Computed values

r²SCAN gives CSi₂O₆ in C222 a volume of 11 Å³/atom. GGA-PBEsol gives Ga₆Al₂P₇As in P3m1 (under biaxial strain of +2.25% in the (0001) plane) a volume of 21 Å³/atom. MACE-MPA-0 (machine-learned potential) predicts that ScInO₃ in R32 has a bulk modulus of 160 GPa. WC predicts that delafossite CuAlO₂ in R3̄m (under biaxial strain of +0.8% in the (0001) plane) (remark: doubtful) has a hole mass (harmonic mean over directions) of 1.691 m_e. Measurements on unstrained CuAlO2 (delafossite 3R, R-3m) find a hole mass of 0.9 m_e (single crystal, in the basal plane, 300 K, ARPES). GGA-PBE gives Na₂TaNbS₆ in Fm3̄m a volume of 23 Å³/atom. DFT-LDA gives TiVP₂ in Imm2 (remark: doubtful: the smearing may have much effect on the result) a density of states within about 0.2 eV of the Fermi level of 0.965 states/eV per atom, a mean Fermi velocity of 1.756 10⁵ m/s and a largest spin moment on one atom of 0.000 μB. r2SCAN+rVV10+SOC gives In4Te3 in R-3m a density of states within about 0.2 eV of the Fermi level of 0.441 states/eV per atom. GGA-PBEsol predicts that ZrGeO₄ in Cmmm has a static dielectric constant of 24. GGA-PBE predicts that Bi2O2Se in I4/mmm has a volume of 20 Å³/atom. In experiments on it, the volume is 18.49 Å³/atom (diffraction). TASK predicts that MgZnO₂ in P3m1 (under biaxial strain of -4.5% in the (0001) plane) has a computed band gap of 3.3 eV. Experiment gives Mg0.5Zn0.5O (alloy) a band gap of 4.5 eV (film). SCAN gives In₂Ga₂AlP₅ in R3m (external pressure of 1.5 GPa) a hole mass (harmonic mean over directions) of 0.255 m_e. GGA-PBE predicts that Cu2O in Pn-3m (+2.4% biaxial strain in the (110) plane) has an energy relative to the unstrained cell of 2.051 meV/atom and a mean in-plane stress, positive in tension of 1.153 GPa. GGA-PBEsol gives YSc₂Ga₃N₆ in P3m1 a lattice constant a of 3.152 Å, a lattice constant c of 15.09 Å, a density of 6.041 g/cm³ and a mean distance to the nearest neighbour of 2.191 Å. r²SCAN predicts that MgS in P6₃mc has a volume of 23 Å³/atom. Experimentally, MgS (Fm-3m) has a volume of 17.61 Å³/atom (diffraction). GGA-PBEsol gives InBi in Fm3̄m a density of states within about 0.2 eV of the Fermi level of 0.632 states/eV per atom and a mean Fermi velocity of 11.25 10⁵ m/s. GGA-PBEsol gives Li₂BiNbO₆ in R3 (-1.5% (0001) biaxial strain, out-of-plane dimension fixed) (remark: doubtful) a hole mass (harmonic mean over directions) of 2.167 m_e. GW (G0W0@PBEsol) gives BVO4 in I-4 a computed smallest direct gap of 5.312 eV. r²SCAN predicts that Al₃As₂Sb in Pm has a formation energy of -0.5 eV/atom. r²SCAN gives KNa₄AgSb₂ in R3̄m an electron effective mass of 0.52 m_e. GGA-PBE predicts that an atomically thin sheet of InI (in-plane uniaxial ε = +1%, ⊥ shortest lattice translation, other dimensions kept constant) has an energy relative to the unstrained cell of 0.054 meV/atom and a uniaxial stress, positive in tension of 0.138 N/m. r²SCAN gives MgSiP₂ in P3m1 a density of states within about 0.2 eV of the Fermi level of 0.080 states/eV per atom. SevenNet-0 (machine-learned potential) predicts that Ba₃TaHf₂O₉ in P4/mmm has a volume of 15 Å³/atom. r²SCAN predicts that RuNbO₄ in Cmmm (+2.4% (001) biaxial strain, out-of-plane dimension fixed) has a magnetic moment of 0.2 μB/atom. GGA-PBEsol predicts that GeSi₃ in Pmm2 (external pressure of 2 GPa) has a volume of 20 Å³/atom.